Simulation summary

ZrSnS4, sheet, -1% biaxial strain in its plane by GGA-PBE => IP 6.52 eV
L12 Ir3Zr (Pm-3m) by GGA-PBE => a-axis length 3.976 angstrom, mass per unit volume 17.65 g/cm³, mean nearest-neighbor separation 2.811 angstrom; vs lab value: a = 3.943 Å (Cu3Au type)
AuInO (Cmme) by GGA-PBEsol => V/N 19.7 Å^3/atom
L12 LaSn3 (Pm-3m) by GGA-PBEsol => V/N 27.0 Å^3/atom; vs lab value: volume = 27.17 Å³/atom (diffraction)
ZnCdTe2 (R3m), (0001) biaxial strain, ε = +1% by GGA-PBE => frequency of the lowest Γ-point optical mode (negative values denote imaginary frequencies) 34.97 cm⁻¹
Zn3Ta (Pm-3m) by PET-OMAD-S (machine-learned potential) => isotropic aggregate V_P 4.572 km/s, transverse wave speed c_T in a polycrystalline solid 2.619 km/s, Debye temperature derived from elastic moduli 355.6 K
ZnCdS2 (Cm) by DFT-LDA => conduction-band effective mass 0.15 m_e
Ga3InSe4 (Cm), uniaxial strain ε = +2.25% along [100] by PBE+D3(BJ) => hole effective mass (harmonic mean over directions) 0.217 m_e, strain-induced change in total energy 0.986 meV per atom, σ_uniaxial (tensile > 0) 0.590 GPa
Al4PAs3 (R3m) by GFN1-xTB (tight binding) => arithmetic mean of the Voigt and Reuss shear moduli 30.14 GPa, aggregate Young's modulus Y (VRH) 78.75 GPa, stiffness matrix element C11 115.8 GPa, stiffness matrix element C12 47.81 GPa, stiffness matrix element C13 39.86 GPa, stiffness matrix element C33 123.8 GPa
wurtzite InN by DFT-LDA (remark: without LO-TO splitting) => top zone-centre optical mode 579 cm⁻¹; vs lab value: InN (F-43m): highest zone-centre phonon = 457 cm⁻¹ (film, Raman scattering)
Co2B (I4/mcm) by DFT-LDA (remark: doubtful) => magnetic moment per atom 0.47 μ_B/atom; vs lab value: saturation moment per atom = 0.507 μB (printed per 3d atom)
MoO3, sheet, +0.5% uniaxial strain in its plane, at right angles to a shortest lattice vector by GGA-PBE => a-axis length 3.677 angstrom, cell parameter along the b axis 3.949 angstrom, mean nearest-neighbor separation 1.766 angstrom, thickness d from the bottommost to the topmost atom 6.373 angstrom, smallest first-neighbour distance of molybdenum 1.680 angstrom, longest Mo–X distance (X = first-shell neighbor) 2.214 angstrom
Ge3Si2C (Cm), strained +4.5% in shear between [001] and [010] by PET-OMAD-S (machine-learned potential) (remark: doubtful: the cells may differ in a second way, such as a distortion that only some of them made, so their differences needn't come from the stated change) => strain-induced change in total energy 4.875 meV per atom
SnSi3O8 (C2/m), Cm-type ordering by SevenNet-0+D3(BJ) (machine-learned potential) => V/N 8.9 Å^3/atom
CsCl-type RuSi (Pm-3m) by MS2 => N(E) within ~0.2 eV of E_F 0.136 states/eV per atom
CuAuNa4P2 (C2/m), (100) biaxial strain, ε = +1.5% by GGA-PBE => longest P–X distance (X = first-shell neighbor) 2.411 angstrom, out-of-plane strain ε_⊥ for the (100) orientation -0.961 %
HfTiZr2O8 (I-42m), +2.25% biaxial strain in the (001) plane by r²SCAN => out-of-plane strain ε_⊥ for the (001) orientation -1.308 %
Li2AgAlN2 (Pmn21) by revPBE => E_f -0.39 eV/atom
chalcopyrite CdSnAs2 (I-42d) by r²SCAN => calculated E_g 0.00 eV; vs lab value: band gap = 0.26 eV (chalcopyrite, 0 K)
ZnHgSeTe (R3m) by PET-OMAD-S+D3(BJ) (machine-learned potential) => frequency of the lowest Γ-point optical mode (negative values denote imaginary frequencies) 24.67 cm⁻¹
Zr2SrBaO6 (P4/mmm) by GGA-PBE (remark: without LO-TO splitting) => top zone-centre optical mode 728 cm⁻¹
NiPtFe2 (Pmmm), (010) biaxial strain, ε = +0.8% by GGA-PBEsol => V/N 12.2 Å^3/atom
Na5In3O4 (I4/mmm) by optB88-vdW => E_f -1.17 eV/atom
AlB4P5 (Cm) by GGA-PBEsol => average of the 4 shortest interatomic distances from the Al site 2.285 angstrom
PbGe2Te3 (P-3m1), (0001) biaxial strain, ε = -0.5% by GGA-PBEsol => V/N 28.1 Å^3/atom
L12 NiAu3 (Pm-3m) by GGA-PBEsol => a-axis length 3.970 angstrom, mass per unit volume 17.24 g/cm³, mean nearest-neighbor separation 2.807 angstrom
Sc2LaS4I (P4/mmm), uniaxial strain ε = -1% along [100] by DFT-LDA => V/N 29.0 Å^3/atom
NbLi2AsO6 (R3), uniaxial strain ε = +3% along [0001] by HSE06@PBE => calculated min. direct gap 4.803 eV
HgCd5S6 (P3m1) by GGA-PBE => V/N 26.7 Å^3/atom
GaAl3O6 (R3), +2.4% biaxial strain in the (0001) plane by GGA-PBE => calculated E_g 3.99 eV; vs lab value: GaAl3O6 (alloy, R-3c): band gap = 7.88 eV (film, XPS energy-loss onset)
Co3RuSi4 (R3), strained +3% in shear between [0001] and [1-100] by GGA-PBEsol => magnetic moment per atom 0.10 μ_B/atom
AlSc3O6 (Cm) by GGA-PBE => conduction-band effective mass 1.62 m_e